DFT results

When SrLaCu2Ge12 (I4/mmm) (+0.5% biaxial strain in the (100) plane) is calculated with r²SCAN, the cell parameter along the c axis is 13.38 Å, the mass per unit volume is 6.156 g/cm3, the mean distance to the closest neighbouring atom is 2.600 Å, the smallest first-neighbour distance of copper is 2.610 Å, the longest Cu–neighbour distance in the first coordination sphere is 2.924 Å and the strain perpendicular to the (100) plane is -0.531 %.

When Fe₁₂Co₃Ni (Pm-3m) is calculated with r²SCAN, the average volume per atom is 11.5 Å3/atom.

When hcp Al (P63/mmc) is calculated with r²SCAN, the average volume per atom is 16.0 Å3/atom. In experiments on Al (Fm-3m), the volume is 16.60 Å³/atom (diffraction).

We ran HSE on ferberite (iron tungstate) (P2/c) (+0.75% biaxial strain in the (001) plane) and found that its magnetic moment per atom is 0.67 μ_B/atom.

We ran r2SCAN+rVV10 on ZrMnNi₆ (P4/mmm) and found that its magnetic moment per atom is 0.68 μ_B/atom.

When TaNbN2 (Imm2) (-1% biaxial strain in the (001) plane) is calculated with GGA-PBEsol (remark: without LO-TO splitting), the ω_max(Γ) is 601 cm-1.

We ran r²SCAN on ErMoN₂ (R-3m) (remark: not the ground state; doubtful: the cell isn't fully relaxed) and found that its magnetic moment per atom is 0.70 μ_B/atom.

We ran GGA-PBEsol on Cu₄Al₄Se₇S (Imm2) and found that its ΔEf is -0.62 eV per atom.